Simulation summary

HfO2 in P42/nmc, +1.5% uniaxial strain along [001] / r2SCAN / cell volume per atom: 11.1 Å3/atom; vs measured: unstrained HfO2 (P21/c): volume 11.53 Å³/atom (diffraction)
Pb2TiZrO6 in #99 / MACE-MPA-0 (machine-learned potential) / cell volume per atom: 14.3 Å3/atom
In3Al2Bi2 in #12, same cell size and shape as In3Ga2Bi2 / PBEsol (remark: without LO-TO splitting) / highest optical phonon frequency at Γ: 323 cm^-1
Er2SbO2 in #139 / LDA+U / net magnetic moment μ: 1.12 μ_B/atom
ordered SrBr0.5Cl1.5 in #115 / r2SCAN / G_VRH: 12.71 GPa / Young's modulus (Voigt–Reuss–Hill average): 34.10 GPa / max. Γ phonon freq. (computed cell): 192.7 cm^-1 / E_mix (ref. SrCl2 and SrBr2, both Fm-3m): 11.71 meV atom⁻¹ / isotropic Poisson ratio (VRH): 0.342 / v_L (polycrystal): 3.970 km s⁻¹
NaIrF6 in #166 / PBEsol / lowest Γ-point phonon frequency excluding acoustic modes (imaginary reported as negative): -61.72 cm^-1
K2AgSbO4 in I-4, -1% biaxial strain in the (001) plane / vdW-DF3-opt2 / calculated lowest direct bandgap: 0.679 eV
ordered Ge0.625Si0.375 in #6, (001) in-plane biaxial strain of +3.6%, no out-of-plane cell relaxation / r2SCAN+rVV10 / strain energy E_s: 34.26 meV atom⁻¹ / average in-plane stress (σ_xx + σ_yy)/2 (tensile > 0): 6.526 GPa